r²SCAN predicts that gurimite (Ba₃V₂O₈) (-0.5% strain applied along the [11̄00] axis) has a c-axis length of 21.36 Å, a calculated density of 5.166 g cm⁻³, an average distance from each atom to its closest neighbor of 1.932 Å, a shortest V–neighbor distance in the first coordination shell of 1.704 Å, a longest V–X distance (X = first-shell neighbor) of 1.720 Å and a mean ε_trans of 0.150 %. Measurements on unstrained Ba3V2O8 (R-3m) find a density of 5.14 g/cm³. Measurements on unstrained Ba3V2O8 (R-3m) find a = 5.762, c = 21.287 Å (diffraction). TASK gives TlCuSe [P63/mmc] a hole effective mass mh* harmonically averaged over directions of 0.321 m₀. HSE06 gives NaCuSe [Cmme] (+2% biaxial strain in the (001) plane) a calculated minimum direct band gap of 3.412 eV and a median energy of optical transitions of 6.028 eV. r²SCAN gives LiTiRhPb [F-43m] (on the lattice of LiZrRhPb) a Poisson's ratio (Hill) of 0.341, an aggregate compressional wave velocity VP of 3.809 km s⁻¹, a polycrystalline shear wave velocity of 1.873 km s⁻¹ and an elastic Debye temperature θD of 241.9 K. r²SCAN predicts that Ni₂Cu₃ [Immm] ((100) biaxial strain, ε = +1%) (remark: doubtful) has a mean atomic volume of 11 Å^3/atom. rMS-RPBEl predicts that Mg₄Au₃Ge [R3̄m] has a density of states within about 0.2 eV of the Fermi energy of 0.291 states/eV per atom. HSE06+BSE gives face-centered cubic Ar an EB of the lowest-lying direct exciton of 2.546 eV, an optical gap (lowest bright exciton) of 7.600 eV and a refractive index n at 589 nm with electron-hole interaction of 1.388. Experiment gives it an exciton binding energy of 2.1 eV (solid, single crystal, n=1 Frenkel exciton) and a refractive index of 1.29 (solid, 20 K). r²SCAN+rVV10 predicts that SiBi₄Se₇ [P3̄m1] ((0001) biaxial strain, ε = -4.5%) has a cell parameter a of 3.907 Å, a c-axis length of 23.77 Å, a calculated density of 7.485 g cm⁻³, an average distance from each atom to its closest neighbor of 2.803 Å, a shortest Si–neighbor distance in the first coordination shell of 2.712 Å and a longest Si–X distance (X = first-shell neighbor) of 2.712 Å.